1. Mg2ZnO3 in Immm, at 4 GPa: DD-RSH-CAM calculated band gap 6.64 eV
2. FeKLu2S6 in #148: PBEsol lowest optical phonon at the zone centre (negative if imaginary) 31.14 cm⁻¹
3. GeHgMg2 in #225: vdW-DF2 formation energy -0.04 eV per atom
4. AgH2K in #160: r2SCAN (remark: without LO-TO splitting) highest zone-center phonon frequency 1027 cm⁻¹
5. Sc4TiO8 in C2/m, -1.5% biaxial strain in the (010) plane: DD-r2SCANH calculated smallest direct gap 5.345 eV
6. tetragonal S2Si in #122, +1.6% biaxial strain in the (100) plane: r2SCAN lattice constant c 8.834 Å, density 2.236 g/cm³, mean distance to the nearest neighbour 2.140 Å, shortest distance from Si to its first shell of neighbours 2.138 Å, longest distance from Si to its first shell of neighbours 2.143 Å, strain normal to the (100) plane -0.709 % [measured: unstrained S2Si (I-42d): a = 5.42, c = 8.718 Å (diffraction); unstrained S2Si (orthorhombic, Ibam): density = 2.02 g/cm³]
7. GeInN2Ta4 in #187: PBEsol (remark: without LO-TO splitting) highest zone-center phonon frequency 562 cm⁻¹
8. GeTe2 in Fdd2, +3% biaxial strain in the (001) plane, other dimensions held: r2SCAN mean distance to the nearest neighbour 2.609 Å, shortest distance from Ge to its first shell of neighbours 2.602 Å, longest distance from Ge to its first shell of neighbours 2.626 Å
9. GeInLa2 in #38: mBEEF calculated band gap 0.00 eV
10. NbTa2W3 in #123: AM05 density of states within about 0.2 eV of the Fermi level 0.743 states/eV per atom
11. Ba3SrHf4O12 in Amm2: PBEsol static dielectric constant 49.9
12. BaIrTe in #187: PET-OMat-S (machine-learned potential) (remark: without LO-TO splitting) highest zone-center phonon frequency 172 cm⁻¹
13. O8Sr6Zr in #225: HSE06 mean electron effective mass 0.51 electron masses
14. BrCa4IP2 in #10: PET-MAD-S 1.6 (machine-learned potential) bulk modulus 36 GPa
15. Se4SiSn in #82: rev-vdW-DF2 formation energy -0.33 eV per atom
16. PtCuAgZn in P4mm: PBEsol density of states within about 0.2 eV of the Fermi level 0.270 states/eV per atom, mean Fermi velocity 9.274 10⁵ m/s, shear modulus (Hill average) 49.30 GPa, Young's modulus (Hill average) 134.2 GPa, elastic constant C11 229.4 GPa, elastic constant C12 115.8 GPa
17. B8MgTa3 in #191: PET-OMat-S (machine-learned potential) formation energy -0.56 eV per atom
18. La4Rh4PbSi3 in I4mm: PBEsol formation energy -0.82 eV per atom
19. FeLu2Mn3 in #166: r2SCAN (remark: doubtful; without LO-TO splitting) highest zone-center phonon frequency 256 cm⁻¹
20. B2O6PtSr in #148, +3% biaxial strain in the (11-20) plane: PET-MAD-S 1.6 (machine-learned potential) energy relative to the unstrained cell 12.22 meV/atom, mean in-plane stress, positive in tension 5.473 GPa
21. Y3HfO in Pm-3m: PBEsol Drude plasma energy (mean over directions) 3.419 eV, resistivity times mean free path, ρλ (mean over directions) 13.07 10⁻¹⁶ Ω m², Poisson's ratio (Hill average) 0.287, longitudinal speed of sound in a polycrystal 4.409 km/s, transverse speed of sound in a polycrystal 2.409 km/s, elastic Debye temperature 287.3 K
22. BeMn3Se4 in #8: PBEsol net magnetic moment 0.00 μB per atom
23. Se4O9 in R-3, -2% biaxial strain in the (0001) plane: r2SCAN+D3(BJ) lattice constant a 8.805 Å, lattice constant c 14.14 Å, density 4.825 g/cm³, mean distance to the nearest neighbour 1.731 Å, shortest distance from Se to its first shell of neighbours 1.685 Å, longest distance from Se to its first shell of neighbours 1.862 Å
24. Al5P2AsBi2 in I-4m2: r2SCAN mean electron effective mass 0.25 electron masses